Computed values

monoclinic Co2NiPd [P21/m] by DFT-PBEsol => a-axis length 5.137 Å, lattice constant b 2.563 Å, unit-cell parameter c 7.499 Å, density ρ 10.10 g/cc, mean nearest-neighbour (NN) spacing 2.466 Å, ∠(a, c) of the conventional cell 109.6 degrees
Al3PAs2 [P3m1] by DFT-PBEsol => a-axis length 3.967 Å, unit-cell parameter c 9.719 Å, density ρ 3.282 g/cc, mean nearest-neighbour (NN) spacing 2.413 Å
trigonal CrSeTe [P3m1] by rev-vdW-DF2 => a-axis length 3.604 Å, unit-cell parameter c 6.031 Å, density ρ 6.328 g/cc, mean nearest-neighbour (NN) spacing 2.545 Å, smallest first-neighbour distance of tellurium 2.718 Å, longest center-to-vertex distance in the Te coordination polyhedron 2.718 Å
monoclinic O4SiTi [C2] by DFT-PBE => a-axis length 5.644 Å, lattice constant b 9.775 Å, unit-cell parameter c 9.165 Å, density ρ 1.839 g/cc, mean nearest-neighbour (NN) spacing 1.680 Å, ∠(a, c) of the conventional cell 90.01 degrees
zinc-blende ZnS [F-43m] by DFT-PBEsol => a-axis length 5.355 Å, density ρ 4.215 g/cc, mean nearest-neighbour (NN) spacing 2.319 Å, smallest first-neighbour distance of zinc 2.319 Å, longest center-to-vertex distance in the Zn coordination polyhedron 2.319 Å; vs observed: a = 5.412 Å (3C), density = 4 g/cm³ (sphalerite, 298 K)
monoclinic ordered Sn0.125Si0.875C [Cm], -0.5% biaxial strain in the (001) plane by DFT-PBEsol => a-axis length 13.62 Å, lattice constant b 3.121 Å, unit-cell parameter c 10.42 Å, density ρ 3.930 g/cc, mean nearest-neighbour (NN) spacing 1.890 Å, smallest first-neighbour distance of tin 2.079 Å
hexagonal N3NbTa2 [P-6m2] by DFT-PBE => a-axis length 2.955 Å, unit-cell parameter c 8.684 Å, density ρ 12.57 g/cc, mean nearest-neighbour (NN) spacing 2.234 Å, smallest first-neighbour distance of nitrogen 2.231 Å, longest center-to-vertex distance in the N coordination polyhedron 2.241 Å
Ruddlesden–Popper Li2Nb2O7Sr [I4/mmm] by DFT-PBE => a-axis length 3.979 Å, unit-cell parameter c 18.35 Å, density ρ 4.564 g/cc, mean nearest-neighbour (NN) spacing 2.046 Å, smallest first-neighbour distance of niobium 1.881 Å, longest center-to-vertex distance in the Nb coordination polyhedron 2.111 Å; vs observed: a = 3.958, c = 18.011 Å (diffraction)
monoclinic Ge4SeSn4Te7 [Cm] by DFT-r2SCAN => a-axis length 30.08 Å, lattice constant b 4.308 Å, unit-cell parameter c 7.505 Å, density ρ 5.955 g/cc, mean nearest-neighbour (NN) spacing 2.835 Å, ∠(a, c) of the conventional cell 94.76 degrees
La2MnVO6 [P21/c] by PBE+U => a-axis length 5.612 Å, lattice constant b 5.720 Å, unit-cell parameter c 9.799 Å, ∠(a, c) of the conventional cell 124.8 degrees
cubic AuLiMgSn [F-43m] by DFT-PBEsol => a-axis length 6.600 Å, density ρ 8.016 g/cc, mean nearest-neighbour (NN) spacing 2.858 Å; vs observed: a = 6.465 Å (diffraction)
monoclinic AlAs5Ga7P3 [Cm], +3% uniaxial strain along [001] by DFT-PBE => a-axis length 26.12 Å, lattice constant b 3.971 Å, unit-cell parameter c 7.128 Å, density ρ 4.436 g/cc, mean nearest-neighbour (NN) spacing 2.433 Å, smallest first-neighbour distance of arsenic 2.472 Å